Calculated properties

Formula  Symmetry  Case  Method  Remark  Volume [Å³/atom]  measured
ReSTe  P$\bar{6}$m2, hexagonal  at 6 GPa  PBE+D3(BJ)  -  18.4  ReSTe (F-43m) at ambient pressure: volume 21.11 Å³/atom (296 K, diffraction)
LuScSi2O7  C2  -  PBEsol  -  11.9  -
ordered Nb$_{0.8}$Ta$_{0.2}$N  I4/mmm, tetragonal  -  r²SCAN  -  10.8  -
Sr$_2$Cu$_2$SiGe  Pmm2, orthorhombic  -  PET-MAD-S 1.6 (machine-learned potential)  -  23.0  -
zabuyelite (Li$_2$CO$_3$)  C2/c, monoclinic  +1.6% isotropic strain within the (001) plane  PBEsol  -  9.7  unstrained Li2CO3 (C2/c): volume 9.73 Å³/atom (diffraction)
Au$_5$CuSn$_6$  P$\bar{3}$m1, trigonal  -1.6% isotropic strain within the (0001) plane  SevenNet-l3i5 (machine-learned potential)  -  22.9  -
hexagonal BN  -  -2.4% [1$\bar{1}$00] uniaxial strain  rVV10  -  9.0  unstrained BN (P63/mmc): volume 9.04 Å³/atom (diffraction)
NiBrI  R3m  +3% biaxial strain in the (0001) plane  PBE+D3(BJ)  -  26.2  -
NbAs  P$\bar{6}$m2, hexagonal  -  PET-MAD-S 1.6 (machine-learned potential)  -  17.5  NbAs (I41md): volume 17.39 Å³/atom (diffraction)
Ag$_2$Cu$_2$Al  R3m, rhombohedral  -0.8% isotropic strain within the (0001) plane  PET-OMAD-S (machine-learned potential)  -  14.3  -
Fe  I4/mmm, tetragonal  +2.4% isotropic strain within the (001) plane  EAM (force field)  doubtful: it relaxed to a cell whose proportions differ from the given one's by over 8%  11.2  unstrained Fe (Im-3m): volume 11.84 Å³/atom (diffraction)
PdSe2  Pa-3  -  r2SCAN+SOC  -  20.2  PdSe2 (Pbca): volume 21.20 Å³/atom (diffraction)
Mn$_2$AsP$_2$  P6$_3$/mmc, hexagonal  +2.25% isotropic strain within the (11$\bar{2}$0) plane  rev-vdW-DF2  -  13.3  -
BaPbZr2O6  Pmm2  +2% biaxial strain in the (001) plane  PET-MAD-S 1.6 (machine-learned potential)  -  15.2  -
Zr5TaC4  P3m1  -  PBE  -  15.5  -
HfSn$_3$O$_8$  P$\bar{4}$2m, tetragonal  -  SCAN  -  11.2  -
ordered Si$_{0.5}$Sn$_{0.5}$  R$\bar{3}$m, rhombohedral  -  GFN1-xTB (tight binding)  -  27.3  -
AgCu  P4/mmm, tetragonal  -3% [001] uniaxial strain  r²SCAN  -  14.4  -
Co$_3$Pt$_2$Cu$_3$  P$\bar{4}$m2, tetragonal  +2.25% [001] uniaxial strain  PBEsol  -  12.1  -
Pt2Mo-type VNi2  Immm  +0.75% biaxial strain in the (010) plane  MEAM (force field)  doubtful: it relaxed to a cell whose proportions differ from the given one's by over 8%  12.3  unstrained VNi2 (Immm): volume 11.57 Å³/atom (diffraction)
Sc2O3  R-3c  -  rigid-ion Morse (force field)  -  11.7  Sc2O3 (Ia-3): volume 11.89 Å³/atom (296 K, diffraction)
WP  P$\bar{6}$m2, hexagonal  -  PBE  -  14.7  WP (Pnma): volume 14.39 Å³/atom (diffraction)
HfZr2TiN4  Pmm2  -  MACE-MPA-0 (machine-learned potential)  -  11.5  -
Ta$_3$WC$_4$  P2/m, monoclinic  -  PBE  -  11.0  -
ordered Ga$_{1.5}$Al$_{0.5}$O$_3$  R32, rhombohedral  ordering with R32 symmetry, 38% of pairs unlike  GFN1-xTB (tight binding)  -  10.3  -
BaGe  Cmcm, orthorhombic  -  r²SCAN  -  33.5  volume 32.45 Å³/atom (diffraction)
CuGaSTe  I212121  -0.8% biaxial strain in the (010) plane  PET-OMAD-S (machine-learned potential)  -  22.2  -
C14 NbCo$_2$  -  -  PBE  -  12.8  NbCo2 (Fd-3m): volume 12.95 Å³/atom (diffraction)
ordered InSe$_{0.5}$S$_{0.5}$  Pmn2$_1$, orthorhombic  -  PBEsol  -  24.3  -
MnCoNi$_2$  Pmmm, orthorhombic  -1.6% [100] uniaxial strain  MEAM (force field)  -  11.2  -
ordered Sn$_{0.5}$Ge$_{0.5}$N  Ima2, orthorhombic  -  r²SCAN  -  13.9  -
ordered Hf$_{0.125}$Ti$_{0.875}$N  P2/m, monoclinic  -  GFN1-xTB (tight binding)  -  9.2  -